First-principles data

Q: What does DFT (PBE) give for the (11-20) surface of MgZnO2 in P3m1 (4.9 Å film)?
A: The ionization energy is 5.41 eV.

Q: What does PBE0@PBE give for the (100) surface plane of orthorhombic GaLiS2 (film thickness 9.8 Å)?
A: The ionization energy is 7.22 eV.

Task: estimate the BLYP result for a (0001)-oriented slab of AlGaO3 (thickness ~9 Å, Y replacing the outermost Ga atoms).
Answer: ionization energy 2.09 eV

Experimentally, ZnS (phase not stated) has an ionisation energy of 7.5 eV.
Q: What does DFT (PBE) give for the (001) surface of ZnS in P42/mnm (7.6 Å film)?
A: The ionization energy is 6.19 eV.

Task: estimate the hybrid DFT (HSE06) result for the (010) surface plane of GeSiN2O in #8 (film thickness 9.0 Å).
Answer: ionization energy 7.45 eV

Task: estimate the PBE0@PBE result for a sheet of GaSBr in Pmmn (1 layer).
Answer: ionization energy 7.32 eV

Q: What does DFT (PBEsol) give for the (001) surface plane of Al4SiO8 in #12 (film thickness 22.1 Å)?
A: The ionization energy is 6.61 eV.

Task: estimate the DFT (LDA) result for the (010) surface plane of Al2GaP3 in #44 (film thickness 11.7 Å).
Answer: ionization energy 5.71 eV

When the (110) surface of GaP (F-43m) is measured, the ionisation energy is 6.01 eV ((110) face).
Task: estimate the DFT (PBEsol) result for the (110) surface of zinc-blende GaP in F-43m (17.3 Å film).
Answer: ionization energy 5.29 eV

Q: What does revTPSS give for the (10-10) surface plane of GaSc2N3 in #164 (film thickness 8.2 Å)?
A: The ionization energy is 4.19 eV.

Q: What does HSEsol give for the (110) surface plane of β-ThCl4 (film thickness 14.9 Å)?
A: The ionization energy is 9.14 eV.

Task: estimate the DFT (r2SCAN) result for the (001) surface of Hf2N2O in C2/c (9.6 Å film).
Answer: ionization energy 2.67 eV